Simulation summary

compound	symmetry	system	experiment	theory	remark	result
Ag1 Na1 S1	P6<sub>3</sub>/mmc, No. 194	-	-	PBEsol	-	incompressibility 41 GPa
Cs1 H2 K1 O2	P1, No. 1	-	-	r2SCAN+D3(BJ)	-	relative permittivity ε<sub>r</sub> (electronic contribution, averaged over directions) 2.530; directionally averaged long-wavelength refractive index 1.590
Cd2 Mg2 S1 Te3	Pm, No. 6	-	-	PET-MAD-S 1.6 (machine-learned potential)	-	incompressibility 22 GPa
WVSiN	Pmm2	-	-	PET-MAD-S 1.6 (machine-learned potential)	-	Voigt–Reuss–Hill shear modulus 141.6 GPa; E<sub>Hill</sub> 354.7 GPa; polycrystalline Poisson's ratio ν (Hill average) 0.252; polycrystalline longitudinal sound velocity 6.722 km s⁻¹; v<sub>t</sub> (polycrystal) 3.869 km s⁻¹; Debye temperature from elastic wave velocities 556.5 K
CdLu3N	Pm-3m	-	-	r2SCAN	-	calculated band gap 0.0 eV
Ba1 Mn1 O1 S1	P2<sub>1</sub>/m, No. 11	-	-	vdW-DF-C09	-	electron band mass 0.97 m_0
AlZn3	R-3m	-	-	vdW-DF-cx	doubtful: the cells may differ in a second way, such as a distortion that only some of them made, so their differences needn't come from the stated change; without LO-TO splitting	top zone-centre optical mode 254 cm-1
Ge1 Pb2 S1 Se2	Imm2, No. 44	-	-	vdW-DF	-	calculated band gap 0.8 eV
InAlPSb	Pmm2	at 3 GPa	-	HSE03	-	calculated minimum direct band gap 0.819 eV
Al1 B1 In2 N4	I-4, No. 82	+1% uniaxial strain along [110]	-	r2SCAN	-	V/N 11 Å³/atom
As1 Bi7 S12	Pm, No. 6	-	-	PET-OMAD-S+D3(BJ) (machine-learned potential)	-	ω<sub>max</sub>(Γ) of the simulation cell 333.8 cm-1
ScW2B4	Immm	-	-	optB88-vdW	-	V/N 10 Å³/atom
NbNiPt	C2/c	+4.5% biaxial strain in the (001) plane	-	HSE06	-	D(E) averaged from about 0.2 eV below to about 0.2 eV above E<sub>F</sub> 0.527 states/eV per atom; elastic strain energy 71.72 meV atom⁻¹; ⟨σ<sub>∥</sub>⟩ (tension positive) 16.10 GPa
As1 Ga2 In3 P4	R3m, No. 160	-	-	PBEsol	-	Voigt–Reuss–Hill shear modulus 36.08 GPa; E<sub>Hill</sub> 92.13 GPa; elastic modulus C<sub>11</sub> 120.5 GPa; elastic modulus C<sub>12</sub> 42.99 GPa; elastic modulus C<sub>13</sub> 38.41 GPa; elastic modulus C<sub>33</sub> 138.7 GPa
Ge1 In1 Te2	R-3m, No. 166	-0.5% uniaxial strain along [1-100]	-	r2SCAN	-	lattice parameter a 4.293 angstrom; c-axis length 21.20 angstrom; ρ 6.495 g/cc; nearest-neighbor distance averaged over all atoms 3.021 angstrom; shortest Te–X distance (X in the first shell) 2.997 angstrom; distance from tellurium to the furthest atom in its first coordination sphere 3.099 angstrom
PdMn7	Fm-3m	-3% biaxial strain in the (001) plane	-	r2SCAN	doubtful	elastic strain energy -1.096 meV atom⁻¹; ⟨σ<sub>∥</sub>⟩ (tension positive) -0.825 GPa
gamma′-Co<sub>4</sub>N	-	+3% biaxial strain in the (111) plane, other dimensions held	Co4N (Pm-3m): ordered moment 1.75 μB (film, for Co, 17 K, polarised neutron reflectivity at 0.5 T)	r2SCAN	-	D(E) averaged from about 0.2 eV below to about 0.2 eV above E<sub>F</sub> 0.908 states/eV per atom; degree of spin polarisation around E<sub>F</sub> -80.11 %; maximum local spin moment 2.119 μ_B; elastic strain energy 25.84 meV atom⁻¹; ⟨σ<sub>∥</sub>⟩ (tension positive) 12.75 GPa
Nb2 O6 Pb1	C2/m, No. 12	-	-	rVV10	doubtful: it includes the strain energy of another functional's geometry	formation energy per atom -2.5 eV/atom
Cu4 La1	I4/mmm, No. 139	-	Cu4 La1 (I-4m2): volume 16.92 Å³/atom (diffraction)	r2SCAN	-	V/N 17 Å³/atom
Pb3 Si2	R-3m, No. 166	-	-	TM	-	calculated band gap 0.0 eV
CaInI3	Cmcm	-	-	HSE06	-	calculated band gap 3.6 eV
As1 Ni1 S1	Pmn2<sub>1</sub>, No. 31	-	As1 Ni1 S1 (P213): volume 15.34 Å³/atom (diffraction)	r2SCAN+rVV10	-	V/N 16 Å³/atom
Pt1 S6 Ti1 Zr1	P3m1, No. 156	-	-	rVV10	-	formation energy per atom -1.2 eV/atom
Hg2 Mg1 Se3	Cmc2<sub>1</sub>, No. 36	-	-	PET-OMAD-S (machine-learned potential)	-	V/N 28 Å³/atom
Cr2Mn	Cmcm	+1.6% biaxial strain in the (010) plane, other dimensions held	-	MEAM (force field)	-	frequency of the lowest Γ-point optical mode (negative values denote imaginary frequencies) 100.3 cm-1
Co2 Mo1 Ta1 W2	Fmm2, No. 42	-	-	r2SCAN+rVV10	-	calculated band gap 0.0 eV
Co1 Fe1 N1 Ni1 Zn1	Pmmm, No. 47	-	-	r2SCAN	-	total magnetic moment per atom 0.8 Bohr magnetons per atom
Co1 Cu4 Nb1	F-43m, No. 216	-	-	MS-B86bl	-	formation energy per atom 0.1 eV/atom
Cd4 Mg3 Se2 Te5	R3m, No. 160	-	-	AM05	doubtful: it includes the strain energy of another functional's geometry	formation energy per atom -0.6 eV/atom
Hf2 Ir1 O8 Ta1	Cmm2, No. 35	-	-	DSH	-	calculated minimum direct band gap 3.384 eV
Fe1 Ge1 Os1 Rh1	F-43m, No. 216	-	-	HSE06	-	V/N 13 Å³/atom
ordered Ga<sub>0.6</sub>Al<sub>0.4</sub>Sb	C2, No. 5	-	-	r2SCAN	-	lattice parameter a 13.76 angstrom; unit-cell parameter b 6.152 angstrom; c-axis length 9.726 angstrom; ρ 4.976 g/cc; nearest-neighbor distance averaged over all atoms 2.660 angstrom; interaxial angle β in the conventional cell 135.0 deg